{"formula": "3R-CaGe2", "sg": "R-3m", "xc": "LAK", "electronic density of states near the Fermi level (within about 0.2 eV) [states/eV per atom]": 0.130}
{"formula": "C40 TiSi2", "sg": "P6222", "case": "+1% biaxial strain in the (10-10) plane", "xc": "r²SCAN", "atomic volume [Å^3/atom]": 14.2, "lab value": "unstrained TiSi2 (Fddd): volume = 14.14 Å³/atom (diffraction)"}
{"formula": "SrRu₂S₆", "sg": "P3̄1m", "xc": "vdW-DF-cx", "formation energy per atom [eV/atom]": -0.80}
{"formula": "C₁₂H₁₆NiO₂Te₈", "sg": "P1̄", "xc": "r2SCAN+D3(BJ)", "electronic density of states near the Fermi level (within about 0.4 eV) [states/eV per atom]": 0.163}